When defect chalcopyrite Al2HgSe4 is calculated with PET-OMAD-S (machine-learned potential), the elastic constant C44 is 27.94 GPa, the Poisson's ratio (Hill average) is 0.268, the longitudinal speed of sound in a polycrystal is 3.393 km/s, the transverse speed of sound in a polycrystal is 1.911 km/s and the elastic Debye temperature is 215.7 K. We ran PET-MAD-S 1.6 (machine-learned potential) on Al2CuAg [#156] and found that its elastic constant C44 is 39.02 GPa, its Poisson's ratio (Hill average) is 0.326, its longitudinal speed of sound in a polycrystal is 4.916 km/s, its transverse speed of sound in a polycrystal is 2.498 km/s and its elastic Debye temperature is 337.1 K. We ran PBEsol on B3 zinc oxide (at 12 GPa) and found that its elastic constant C44 is 49.30 GPa, its Poisson's ratio (Hill average) is 0.434, its longitudinal speed of sound in a polycrystal is 6.186 km/s, its transverse speed of sound in a polycrystal is 2.112 km/s and its elastic Debye temperature is 321.7 K. When ZnO (P63mc) at ambient pressure is measured, the transverse speed of sound is 3 km/s. When ZnO (hexagonal, point group 6mm, P63mc) at ambient pressure is measured, the longitudinal speed of sound is 6400 m/s (single crystal, extensional mode). When ZnO (wurtzite, P63mc) at ambient pressure is measured, the Debye temperature is 400 K (300 K). When ZnO (zincite, P63mc) at ambient pressure is measured, the Poisson's ratio is 0.357 (polycrystal, 298 K, 99% dense, ultrasonic interferometry). When lime (calcium oxide) is calculated with LDA, the elastic constant C44 is 81.26 GPa, the Poisson's ratio (Hill average) is 0.223, the longitudinal speed of sound in a polycrystal is 8.337 km/s, the transverse speed of sound in a polycrystal is 4.981 km/s and the elastic Debye temperature is 697.0 K. Experiment gives CaO (Fm-3m) a C44 of 80.6 GPa (lime, single crystal, 298 K), a Poisson's ratio of 0.21 (isotropic average of measured elastic constants), a longitudinal speed of sound of 8.12 km/s (298 K), a transverse speed of sound of 4.928 km/s (rock salt, single crystal, 298 K, Hill average from single-crystal constants, ultrasonic pulse) and a Debye temperature of 674.4 K (rock salt, single crystal, 298 K, from elastic constants, Hill average from single-crystal constants). We ran PET-OMat-S (machine-learned potential) on Cu2AgTi [#119] and found that its elastic constant C44 is 74.41 GPa, its Poisson's ratio (Hill average) is 0.386, its longitudinal speed of sound in a polycrystal is 4.539 km/s, its transverse speed of sound in a polycrystal is 1.958 km/s and its elastic Debye temperature is 270.1 K. When lithium [#229] is calculated with PBEsol, the elastic constant C44 is 10.70 GPa and the Poisson's ratio (Hill average) is 0.360. Measurements on it find a C44 of 8.8 GPa (300 K) and a Poisson's ratio of 0.3734 (cubic, 298 K). We ran r²SCAN on rocksalt lanthanum monosulfide and found that its elastic constant C44 is 25.28 GPa, its Drude plasma energy (mean over directions) is 5.830 eV, its resistivity times mean free path, ρλ (mean over directions) is 11.28 10⁻¹⁶ Ω m², its Poisson's ratio (Hill average) is 0.284, its longitudinal speed of sound in a polycrystal is 5.047 km/s and its transverse speed of sound in a polycrystal is 2.772 km/s. When CuBeS2 [#115] is calculated with PET-OMat-S (machine-learned potential), the elastic constant C44 is 39.35 GPa, the Poisson's ratio (Hill average) is 0.340, the longitudinal speed of sound in a polycrystal is 5.916 km/s, the transverse speed of sound in a polycrystal is 2.912 km/s and the elastic Debye temperature is 386.6 K. We ran LDA on Na [Im-3m] and found that its elastic constant C44 is 7.02 GPa and its Poisson's ratio (Hill average) is 0.352. Experiment gives it a C44 of 4.19 GPa (single crystal, 299 K, low reliability) and a Poisson's ratio of 0.34. We ran PET-MAD-S 1.6 (machine-learned potential) on ordered Nb0.25Ta0.75 [#123] and found that its elastic constant C44 is 40.32 GPa, its Poisson's ratio (Hill average) is 0.393, its longitudinal speed of sound in a polycrystal is 3.389 km/s, its transverse speed of sound in a polycrystal is 1.424 km/s and its elastic Debye temperature is 182.2 K. In the lab, Nb0.25Ta0.75 (alloy, Im-3m) shows a Debye temperature of 260 K. When CuMgO2 [#160] is calculated with MACE-MPA-0 (machine-learned potential), the elastic constant C44 is 25.66 GPa, the Poisson's ratio (Hill average) is 0.380, the longitudinal speed of sound in a polycrystal is 6.209 km/s, the transverse speed of sound in a polycrystal is 2.731 km/s and the elastic Debye temperature is 401.2 K. When GaSrSiH [#156] is calculated with PET-OMAD-S (machine-learned potential), the elastic constant C44 is 41.28 GPa, the Poisson's ratio (Hill average) is 0.202, the longitudinal speed of sound in a polycrystal is 4.919 km/s, the transverse speed of sound in a polycrystal is 3.005 km/s and the elastic Debye temperature is 376.7 K.